Simulation summary

We ran SOGGA on Pb4Zn2Se3Te3 (space group C2/m) (at 3 GPa) and found that its cell volume per atom is 25.5 Å³ per atom.

When C10H2F4O2S (space group P-1, no. 2) (at 4 GPa) is calculated with rVV10, the cell volume per atom is 9.9 Å³ per atom. In experiments on C10H2F4O2S (P-1) at ambient pressure, the volume is 11.88 Å³/atom (120 K, diffraction).

We ran rev-vdW-DF2 on β-InSe (+2% biaxial strain in the (0001) plane) and found that its cell volume per atom is 30.8 Å³ per atom.

We ran HSE06 on AlFe6Ge2 (space group P-62m, no. 189) (remark: doubtful: it relaxed to a cell whose proportions differ from the given one's by over 8%) and found that its cell volume per atom is 13.2 Å³ per atom.